Computed values

SnHfSi2O8 [Imm2, no. 44], +0.8% biaxial strain in the (001) plane by HSE06@PBE => calculated electronic band gap 4.79 eV
Sn3SSeTe [P3m1, no. 156], on the lattice of Ge3SSeTe by HSE06 hybrid DFT (remark: doubtful: the step to a band edge, which was taken from another method's bands, may not hold here) => calculated electronic band gap 0.00 eV
BaSr2Hf3O9 [P-3m1] by HSE06 hybrid DFT => calculated electronic band gap 5.24 eV
Hf2TiGeO8 [P2, no. 3] by PBEsol+U => calculated electronic band gap 3.33 eV
L10 CoPt [P4/mmm, no. 123], no spin by DFT-LDA => calculated electronic band gap 0.00 eV [experiment: CoPt (phase not stated): band gap 0 eV (metallic, no gap)]
SrPbTi2O6 (strontium lead titanium oxide) [P4/mmm, no. 123], +2.25% biaxial strain in the (001) plane by HSE06 hybrid DFT => calculated electronic band gap 3.24 eV [experiment: Pb0.5Sr0.5TiO3 (alloy): optical gap 3.55 eV (film)]
TlBr (thallium bromide) [F-43m, no. 216], on the lattice of TlCl by r2SCAN meta-GGA => calculated electronic band gap 2.83 eV [experiment: unstrained TlBr (CsCl type, Pm-3m): band gap 2.68 eV (indirect)]
CuPt-ordered GaAlAs2 by GW (G0W0@PBE) => calculated electronic band gap 1.45 eV
LiVNBr [P-6m2, no. 187], at 4 GPa by r2SCAN meta-GGA => calculated electronic band gap 0.00 eV
TaSnSe4 (tantalum tin selenide) [P2/m, no. 10], +1.5% uniaxial strain along [001] by DFT-LDA => calculated electronic band gap 0.00 eV
Mg4SiGe [R-3m] by PBE0@PBE => calculated electronic band gap 1.18 eV
GaAl3As3Bi [R3m] by HSE06 hybrid DFT => calculated electronic band gap 0.16 eV
Al4Se3Te3 [P2/m, no. 10], -0.75% biaxial strain in the (001) plane by DFT-LDA => calculated electronic band gap 0.00 eV
Hf2ZrTiS8 [P2/m], +4.5% uniaxial strain along [010] by GW (G0W0@PBE) => calculated electronic band gap 1.19 eV
SnGe3O8 [C2/m, no. 12] by SCAN => calculated electronic band gap 1.43 eV
FeSb2 (iron diantimonide) [Pnnm, no. 58] by PBE+SOC => calculated electronic band gap 0.00 eV [experiment: band gap 0.03 eV (marcasite, orthorhombic Pnnm, single crystal, four-probe resistivity)]
Li2NbSbO6 [R-3, no. 148] by HSE06@PBE => calculated electronic band gap 4.44 eV
WMoTe4 [P-3m1] by HSE06@PBE => calculated electronic band gap 1.11 eV
CdSnO2 (cadmium tin oxide) [P4mm, no. 99] by PBE0@PBE => calculated electronic band gap 1.88 eV
Ge2SbBiTe5 [P3m1] by DFT-LDA => calculated electronic band gap 0.18 eV
Ba3CaN2O [P4/mmm, no. 123] by r2SCAN meta-GGA => calculated electronic band gap 0.00 eV
312 MAX phase Ti3C2Ge, -3% uniaxial strain along [1-100], other dimensions held by r2SCAN meta-GGA => calculated electronic band gap 0.00 eV [experiment: unstrained Ti3C2Ge (MAX phase, P63/mmc): band gap 0 eV (a metal, no gap)]
Ba2SnTiO6 (barium tin titanium oxide) [Fm-3m, no. 225], at 5 GPa by TASK => calculated electronic band gap 3.91 eV
HfZrGe2O8 [I-4] by HSE06@PBE => calculated electronic band gap 6.10 eV
InGaCuO4 (indium gallium copper oxide) [R3m, no. 160], +0.75% uniaxial strain along [11-20] by DFT (PBEsol) => calculated electronic band gap 0.00 eV
sibirskite (CaHBO3), +2% biaxial strain in the (001) plane, other dimensions held by HSE06@PBE => calculated electronic band gap 6.49 eV
InGa3Se4 [P3m1], -1.2% uniaxial strain along [11-20] by HSE06+D3(BJ) => calculated electronic band gap 1.48 eV
beta-indium monoselenide, at 2 GPa by GW (G0W0@PBEsol) => calculated electronic band gap 1.07 eV [experiment: InSe (P63/mmc): band gap 1.34 eV (as the energy of the lowest free exciton, at 17 K, by optical absorption, on a single crystal)]
4H-SiC [P63mc], -0.8% biaxial strain in the (0001) plane by PBE0 => calculated electronic band gap 4.04 eV [experiment: unstrained SiC (4H, P63mc): band gap 3.26 eV (below 5 K)]
zinc blende beryllium oxide, -1.6% biaxial strain in the (111) plane by GW (G0W0@PBE) => calculated electronic band gap 9.37 eV [experiment: unstrained BeO (wurtzite, P63mc): band gap 10.6 eV]
WMoO6 (tungsten molybdenum oxide) [P4/n, no. 85], +1.5% biaxial strain in the (001) plane, other dimensions held by HSE06@PBE => calculated electronic band gap 1.78 eV
Gd2O3 (gadolinium oxide) [P-3m1, no. 164], on the lattice of La2O3 by DFT (PBE) => calculated electronic band gap 2.59 eV [experiment: unstrained Gd2O3 (Ia-3): band gap 5.2 eV]